First-principles data

Formula; Space group; Functional; Calculated smallest same-k valence-to-conduction gap with SOC [eV]; measured
Pd3PtS4; P42/m, no. 84; DFT (r2SCAN); 0.07; -
BiCuS2; Pnma; r²SCAN+rVV10; 0.68; band gap = 1.65 eV (approximate value)
TlAgGeBr4; P21/m, no. 11; r²SCAN+rVV10; 2.65; -
PtF4; Fdd2, no. 43; DFT (r2SCAN); 1.71; -
Ag2Ta4O11; R-3c, no. 167; DFT (r2SCAN); 2.90; band gap = 3.9 eV (powder)
Te2SO7; Pmn21, no. 31; r²SCAN+rVV10; 3.97; -
Zn3Ta2O8; C2/c, no. 15; DFT (r2SCAN); 4.26; band gap = 4.5 eV (powder, UV-Vis diffuse reflectance)
Bi2(SO4)3; C2/c, no. 15; DFT (r2SCAN); 3.92; -
Bi2O3; P-421c, no. 114; DFT (r2SCAN); 1.93; band gap = 2.58 eV (β, tetragonal)
WMo3Se8; P-6m2, no. 187; r²SCAN+rVV10; 1.13; -
Sr2AlSbO6; Fm-3m, no. 225; DFT (r2SCAN); 3.14; -
BaBi2F12; P1; r²SCAN+rVV10; 3.25; -
LaAuO3; Pbcm, no. 57; DFT (r2SCAN); 2.20; -
PaS2I; Pmmn; r²SCAN+rVV10; 0.63; -
In2TeO6; P321, no. 150; DFT (r2SCAN); 2.07; -
Ba2TeI2; P-3m1, no. 164; r²SCAN+rVV10; 2.93; -
HgUO2(TeO3)2; C2/m; r²SCAN+rVV10; 2.15; -
SnGeS2; P21/m, no. 11; r²SCAN+rVV10; 1.23; -
Ag2SnTeS2; Imm2, no. 44; r²SCAN+rVV10; 0.34; -
PaO2Br; Cmcm, no. 63; r²SCAN+rVV10; 2.36; -
Mg5TeSe4; I-4m2, no. 119; r²SCAN+rVV10; 2.43; -
HgZnS2; Cm, no. 8; DFT (r2SCAN); 0.89; -
monoclinic Y2WO6; -; DFT (r2SCAN); 3.71; -
MgSn2O3; Pnma, no. 62; DFT (r2SCAN); 1.65; -
CdZn2Te3; Cc, no. 9; r²SCAN+rVV10; 1.29; -
Ag2CdSnSeS3; Cm, no. 8; r²SCAN+rVV10; 0.48; -
orthorhombic SrBi2Ta2O9; Cmc21, no. 36; DFT (r2SCAN); 2.97; band gap = 3.94 eV (photoconductivity)
HgCdS2; Pmn21; r²SCAN+rVV10; 0.60; -
Ag3SeI; P21, no. 4; r²SCAN+rVV10; 0.60; -
tetragonal SrHfO3; -; DFT (r2SCAN); 4.58; SrHfO3 (Pnma): band gap = 6.1 eV (film, spectroscopic ellipsometry)
TlUO3Cl; P21/m, no. 11; r²SCAN+rVV10; 1.55; -
Te3SeO8; P-1, no. 2; r²SCAN+rVV10; 3.17; -